Simulation summary

compound; space group; lab value; theory; remark; result
CsScS₂; P6₃/mmc; -; DFT (PBEsol); -; "lowest zone-center optical phonon frequency (negative if imaginary) 50.25 cm^-1; one-third of the trace of the high-frequency dielectric tensor 6.154; zero-frequency electronic refractive index (directional average) 2.481; optical birefringence (extraordinary minus ordinary) -0.220"
MgCdSe₂; Pmc2₁; -; hybrid DFT (HSE06); doubtful: it includes the strain energy of another functional's geometry; relative energy E_rel (reference: P4̄m2 structure) -2.57 meV/atom
WMoS4; P-6m2; WMoS4 (alloy, P63/mmc): band gap 1.4 eV (photoluminescence at ambient conditions); PBEsol+DMFT; -; calculated E_g 0.8 eV
SrMgPdGe2; I-4m2; -; DFT (PBEsol); -; volume per atom 20 Å³/atom